Computed values

r2SCAN+U+rVV10 gives Cu₂FeBr₆ (space group C2/c, No. 15) a mean atomic volume of 27.7 Å³/atom.
r2SCAN+U gives AgV₂(PO₄)(P₂O₇) (space group C2/c, No. 15) a mean atomic volume of 11.7 Å³/atom.
r2SCAN predicts that Sc2Pd4InSn (space group R-3m) has a mean atomic volume of 17.4 Å³/atom.
r2SCAN gives Li₅AlO₄ (space group Pbca, No. 61) a mean atomic volume of 9.1 Å³/atom. In experiments on Li5AlO4 (Pmmn), the volume is 9.35 Å³/atom (diffraction).